Calculated properties

Compound & Symmetry & Case & Theory & Remark & Result & lab value \\
\hline
Rb$_{2}$MnBr$_{2}$Cl$_{2}$ & No. 139 & periodic 1/1 multilayer & PBEsol & not the ground state & formation energy from the elements -1.55 eV/atom & - \\
VPdPt$_{4}$ & No. 12 & - & HSE06 & - & theoretical band gap 0.00 eV & - \\
NaAgCdSe$_{2}$ & No. 156 & - & PBEsol & - & volume per atom 23.5 Å³ per atom & - \\
CoCuF$_{4}$ & No. 65 & periodic 1/1 multilayer & PBEsol & - & DOS near E$_{F}$ (about ±0.4 eV) 0.741 states/eV per atom; spin polarisation near the Fermi level -88.65 %; maximum local spin moment 2.820 μ_B & - \\
MnP-type PdSi & - & - & r2SCAN & - & a 5.570 Å; lattice parameter b 3.462 Å; c-axis length 6.124 Å; volumetric mass density 7.565 g/cc; mean distance to the closest neighbouring atom 2.435 Å; average nearest-neighbor distance around Pd (CN = 10) 2.666 Å & a = 5.617, b = 3.391, c = 6.153 Å (diffraction, on the paper's own axes), density 7.69 g/cm³ \\
CsCN & No. 160 & - & HSE06 & - & theoretical band gap 6.26 eV & - \\
YCu2Ni2In & P-4m2 & 2 + 2 superlattice & PET-OMat-S (machine-learned potential) & - & formation energy from the elements -0.32 eV/atom & - \\
MoRuCo & P63/mmc & - & LAK & - & volume per atom 13.5 Å³ per atom & - \\
cubic BaZrO$_{3}$ & No. 221 & - & r2SCAN & - & a 4.206 Å; volumetric mass density 6.171 g/cc; mean distance to the closest neighbouring atom 2.277 Å; average nearest-neighbor distance around Zr (CN = 6) 2.103 Å & a = 4.192 Å (cubic perovskite), density 6.23 g/cm³ (cubic perovskite, theoretical density) \\
Sr$_{2}$Pd$_{4}$ZnGe$_{3}$ & No. 115 & - & PBEsol+SOC & - & DOS near E$_{F}$ (about ±0.4 eV) 0.526 states/eV per atom & - \\
ZrSi2 & Cmcm & - & PET-OMat-S (machine-learned potential) & - & volume per atom 16.8 Å³ per atom & volume 16.71 Å³/atom (diffraction) \\
HfTiIr2 & Pmmm & 3 + 3 superlattice & PBEsol & - & formation energy from the elements -0.88 eV/atom & - \\